First-principles data

Within PET-OMAD-S (machine-learned potential), NaScW2O8 (space group P-3m1) is found to have a bulk modulus B of 41 GPa.

Within HSEsol+SOC, NbMo4PtAl2 (space group Pm, monoclinic) is found to have a N(E) within ~0.2 eV of E_F of 0.475 states/eV per atom.

Within DFT-r2SCAN, Sc2Ge2O5 (space group P-3m1, trigonal) (remark: doubtful: it includes the strain energy of another functional's geometry) is found to have an E_form of -2.26 eV/atom.

TiMoReTe6 (space group Cm, monoclinic) was studied in r2SCAN+rVV10, where its ρ_calc equals 7.731 g/cc, its mean distance to the closest neighbouring atom equals 2.716 Å, its unit-cell parameter a equals 17.49 Å, its lattice parameter b equals 3.591 Å, its lattice parameter c equals 8.107 Å and its conventional-cell β equals 112.4 °.

CdNiO2 (space group Pmmm, orthorhombic) (cell parameters taken from MgNiO2) was studied in TASK, where its net spin moment equals 0.00 μB/atom.

Within rev-vdW-DF2, beta-TeO2 is found to have a volume per atom of 15.2 A^3/atom. In the lab, it shows a volume of 15.36 Å³/atom (diffraction).

Cu2SiSe3 (space group Cc, monoclinic) was studied in DFT-PBEsol (remark: doubtful: the gap is so narrow that the bands may be inverted), where its reciprocal of the direction-averaged inverse hole effective mass equals 0.158 m_0.

KTaF6 (space group P42/mcm, tetragonal) was studied in PET-MAD-S 1.6 (machine-learned potential), where its G_H equals 3.34 GPa, its isotropic Young's modulus in the Voigt–Reuss–Hill (VRH) scheme equals 9.57 GPa, its elastic stiffness coefficient c11 equals 31.15 GPa, its elastic stiffness coefficient c12 equals 25.90 GPa, its elastic stiffness coefficient c13 equals 18.11 GPa and its elastic stiffness coefficient c33 equals 32.90 GPa.

Within OFR2, Au4In3Sn3Sb2 (space group R3m) (+1% biaxial strain in the (0001) plane) is found to have a N(E) within ~0.4 eV of E_F of 0.437 states/eV per atom.

C7H4Cl2O (space group P21, monoclinic) was studied in HISS, where its theoretical bandgap energy equals 4.21 eV.

Pu3Si2 (space group P4/mbm, tetragonal) was studied in DFT-r2SCAN, where its volume per atom equals 23.4 A^3/atom.

Cd3STe2 (space group Imm2, orthorhombic) was studied in DFT-r2SCAN, where its E_form equals -0.62 eV/atom.

Within PET-OMat-S (machine-learned potential), Mg2Pt9Ni (space group P4/mmm, tetragonal) (remark: without LO-TO splitting) is found to have a highest Γ-point phonon frequency of 277 1/cm.

1T-TaS2 was studied in RPA@r2SCAN, where its energy relative to the Fmm2 phase equals 24.01 meV atom⁻¹.

Sn5STe4 (space group C2/m, monoclinic) was studied in PET-MAD-S 1.6 (machine-learned potential), where its G_H equals 20.96 GPa, its isotropic Young's modulus in the Voigt–Reuss–Hill (VRH) scheme equals 53.56 GPa, its ν (Hill average) equals 0.278, its longitudinal wave velocity of the polycrystalline aggregate equals 3.339 km/s, its transverse sound velocity v_t of the polycrystalline aggregate equals 1.852 km/s and its elastic-constant Debye temperature T_D equals 195.8 K.

Within DFT-PBEsol, AlTaN2O (space group P4mm) (at 10 GPa) is found to have an elastic-constant Debye temperature T_D of 433.9 K.

AlGaSe2 (space group Cm, monoclinic) was studied in r2SCAN+D3(BJ), where its reciprocal of the direction-averaged inverse hole effective mass equals 0.403 m_0.

Nb2VMo (space group P4/mmm) was studied in MACE-MPA-0 (machine-learned potential), where its volume per atom equals 16.4 A^3/atom.

Within PET-OMat-S (machine-learned potential), Ni3P2 (space group P-4m2, tetragonal) is found to have a lowest ω_opt(Γ) (< 0 if imaginary) of 123.7 1/cm.

Rh2AgGe (space group Fm-3m) was studied in PBEsol+SOC, where its volume per atom equals 14.3 A^3/atom.

HfTi2Te6 (space group P-31m, trigonal) (P-31m site ordering, fraction of unlike pairs = 33%) was studied in r2SCAN+D3(BJ), where its volume per atom equals 28.1 A^3/atom.

SrGaAlSe4 (space group P4/nbm, tetragonal) was studied in DFT-r2SCAN, where its E_form equals -1.35 eV/atom.

Within PBEsol+D3(BJ), Mg2Si (space group Fm-3m) (+1.6% uniaxial strain along [111]) is found to have a volume per atom of 20.9 A^3/atom. In the lab, unstrained Mg2Si (Fm-3m) shows a volume of 21.22 Å³/atom (diffraction).

Within PET-OMat-S (machine-learned potential), MgFePd6 (space group Cmmm, orthorhombic) is found to have a bulk modulus B of 132 GPa.

TaNiGa2 (space group P4/mmm, tetragonal) was studied in AM05, where its E_form equals -0.31 eV/atom.

NiAs-type BaO (at 4 gigapascals) was studied in DFT-r2SCAN, where its m_e* equals 0.53 m_0. When BaO (phase not stated) at ambient pressure is measured, the electron mass is 0.86 m_e (500 to 700 K, polaron, Hall mobility).

PtSn4S10 (space group P-3m1) was studied in DFT-HSE06, where its theoretical bandgap energy equals 1.38 eV.

NbAu2 (space group P6/mmm) (-4.5% biaxial strain in the (11-20) plane, other dimensions held) was studied in rev-vdW-DF2 (remark: doubtful), where its Fermi velocity averaged over the Fermi surface equals 6.020 10⁵ m/s.

In6P4AsSb (space group P3m1, trigonal) was studied in GFN1-xTB (tight binding), where its volume per atom equals 27.9 A^3/atom.

Within DFT-r2SCAN, Y2BiO2 (space group I4/mmm, tetragonal) (+3.6% [100] uniaxial strain) is found to have a lattice parameter c of 13.43 Å, a ρ_calc of 6.811 g/cc, a mean distance to the closest neighbouring atom of 2.479 Å, a minimum distance from O to its nearest neighbors of 2.206 Å, a longest center-to-vertex distance in the O coordination polyhedron of 2.261 Å and a ⟨ε_⊥⟩ of -1.201 %. Experiment gives unstrained Y2BiO2 (I4/mmm) c = 13.25 Å (powder).

Pt7In (space group Fm-3m, cubic) was studied in MACE-MPA-0 (machine-learned potential) (remark: without LO-TO splitting), where its highest Γ-point phonon frequency equals 184 1/cm.

HgIrF6 (space group R-3, rhombohedral) was studied in DFT-r2SCAN, where its unit-cell parameter a equals 5.164 Å, its lattice parameter c equals 14.85 Å, its ρ_calc equals 7.362 g/cc and its mean distance to the closest neighbouring atom equals 1.987 Å.